DFT results

Formula; Space group; Case; Method; Remark; Result; experiment
La3Ti4O12; Amm2; -; r2SCAN+rVV10; -; V/N 12.3 Å^3/atom; -
ZnInAsTe; Pmm2; -; HSE06 hybrid DFT; -; theoretical energy band gap 1.11 eV; -
Ca₃Zr₂O₇; Cmcm; -; an optimally tuned hybrid with spin-orbit coupling; -; theoretical energy band gap 5.87 eV; -
Ag₂InAlSe₄; I-4; -; Boltzmann equation in r2SCAN+rVV10; -; "r2SCAN BTE coherent share of κ_lat at room temperature 24.00 %; ratio of κ_L in the most conductive direction to that in the least conductive at room temperature (Boltzmann transport, r²SCAN) 1.21; smallest principal value of the lattice thermal conductivity tensor at room temperature from the Boltzmann transport equation with r²SCAN 0.44 W/(m K); mean relative spectral width of the phonon modes at room temperature from Boltzmann transport theory at the r²SCAN level 6.10 %; directionally averaged lattice thermal conductivity κ_L at room temperature from the r2SCAN phonon BTE 0.50 W/(m K)"; -
ZnGa₄Sb₄Te; R3m; -; r2SCAN+rVV10; -; E_f -0.26 eV/atom; -
BaInO₃; Pm-3m; -; r2SCAN, Reuss's bound at 300 K; -; bulk modulus in the Reuss approximation at room temperature from the r2SCAN meta-GGA 107.6 GPa; -
Nb₂Pd₃Se₈; Pbam; -; perturbation theory (r2SCAN); -; high-frequency dielectric constant used as input to AMSET 13.3; -
Dy6In2C; Fm-3m; -; r2SCAN, with independent particles; -; "thin-film extinction coefficient (k) at λ = 365 nm 2.01; refractive index n of the film at 365 nm 2.17"; -
ScCo₂Sn₂(010); Pmmn; -; r2SCAN meta-GGA; -; electron work function 4.08 eV; -
Bi₆IrO₁₂; R-3; -; r2SCAN meta-GGA; -; "ρ 9.44 g/cm^3; energy above the convex hull of competing phases 16 meV atom⁻¹; energy of cohesion 4.04 eV/atom"; -
PdPtSi₂(210); P2₁/m; -; r2SCAN meta-GGA; -; surface formation energy 1.40 J m⁻²; -
Li₂EuSiS₄; I-42m; -; Boltzmann equation in r2SCAN; without scattering by spins; "ratio of κ_L in the most conductive direction to that in the least conductive at room temperature (Boltzmann transport, r²SCAN) 1.12; smallest principal value of the lattice thermal conductivity tensor at room temperature from the Boltzmann transport equation with r²SCAN 2.76 W/(m K); directionally averaged lattice thermal conductivity κ_L at room temperature from the r2SCAN phonon BTE 2.99 W/(m K)"; -
NaZr₃Te₆; P-31m; -; r2SCAN meta-GGA; -; "ρ 5.33 g/cm^3; energy above the convex hull of competing phases -6 meV atom⁻¹; energy of cohesion 4.28 eV/atom; total DOS at the Fermi energy 0.39 per eV per atom"; -
PbY₃N₂(0001); P6₃/mmc; -; r2SCAN meta-GGA; -; surface formation energy 1.59 J m⁻²; -
Ca₄ZrN₄; P-1; -; DD-r2SCANH with spin-orbit coupling; -; excess of the smallest direct bandgap over the fundamental bandgap at the DD-r2SCANH level 0.09 eV; -
Zn₂SnGeP₄; I-4; -; r2SCANh, of the electrons alone, at long wavelengths; -; "n_max − n_min 0.022; refractive index 3.122"; -
Sc₂SiSe; R-3m; gap: HSE06, wavelength: 193, period: 100, width: 30, height: 150; an index that was given by hand; with an index that was given by hand; "extinction ratio of the wire grid at 193 nm 19.1 dB; wire-grid transmission for the passed polarisation at 193 nm 29 %; refractive index n of the film at 193 nm 1.56; thin-film extinction coefficient (k) at λ = 193 nm 1.98"; -
BaTaS₃; P6₃/mmc; -; r2SCAN meta-GGA; -; E_f -1.75 eV/atom; -
CaFe₃Ti₄O₁₂; Im-3; -; HSE06 hybrid DFT; the magnetic order is undecided; "maximum atomic magnetic moment μ_max 3.43 μB; J_s 0.00 T; magnetic energy difference ΔE = E_other − E_FM (lowest-energy other order) 0.0 meV per magnetic atom"; ordered moment 3.78 μB (for Fe, 1.5 K, neutron powder diffraction)
calcium zirconate; R3c; -; r2SCAN meta-GGA; -; E_f -3.58 eV/atom; CaZrO3 (perovskite, Pnma): formation enthalpy -1766.9 kJ/mol, or -3.6625 eV/atom (298.15 K)
BaMgBiF; P4/nmm; -; HSE06 hybrid DFT; -; theoretical energy band gap 1.50 eV; band gap 0.9 eV (LaOAgS-type (1111) tetragonal, powder, diffuse reflectance)
BaAgGe; Imm2; -; r2SCAN meta-GGA; -; net spin moment 0.00 μ_B/atom; -
GeSe2; Fdd2; wavelength: 470, thickness: 400, diameter: 20, bias: 0.8, gap: G0W0, bands: semilocal; AMSET (on r2SCAN's bands); -; "electron mobility in the photodiode 9.8 cm²/(V s); μ_h (photodiode) 1.2 cm²/(V s)"; -
ScAlB₃; Cmcm; -; r2SCAN, with independent particles; -; "thin-film extinction coefficient (k) at λ = 365 nm 2.02; refractive index n of the film at 365 nm 3.08"; -
Cr3Si-type trimolybdenum silicide; -; -; r2SCAN meta-GGA; -; V/N 14.6 Å^3/atom; volume 14.58 Å³/atom (diffraction)
Li₆Mg; R-3; -; r2SCAN meta-GGA; -; E_f -0.01 eV/atom; -
ScSbS₃; Pnma; -; r2SCAN+rVV10; -; V/N 23.0 Å^3/atom; -
strontium samarium oxide; Fd-3m; -; DD-RSH-CAM; 4f levels left out; theoretical DD-RSH-CAM minimum direct gap minus fundamental gap 0.12 eV; -
MgMo₂O₄; Fd-3m; -; HSE06 with spin-orbit coupling where it matters, at 300 K; without spin-orbit coupling; electron density-of-states effective mass (HSE06) 4.02 m_0; -
Zn2VN3; Cmc21; -; Boltzmann equation in r2SCAN; -; "r2SCAN BTE coherent share of κ_lat at room temperature 0.67 %; ratio of κ_L in the most conductive direction to that in the least conductive at room temperature (Boltzmann transport, r²SCAN) 1.06; smallest principal value of the lattice thermal conductivity tensor at room temperature from the Boltzmann transport equation with r²SCAN 26.98 W/(m K); mean relative spectral width of the phonon modes at room temperature from Boltzmann transport theory at the r²SCAN level 1.28 %; average κ_L (r2SCAN, 300 K) 27.6 W/(m K)"; -
HgAuSeF(210); Pmma; -; r2SCAN meta-GGA; perhaps lowered by a distortion; surface formation energy 0.11 J m⁻²; -
AgScO₂; P6₃/mmc; -; r2SCAN meta-GGA; -; "G 40 GPa; Young's modulus of elasticity 108 GPa"; -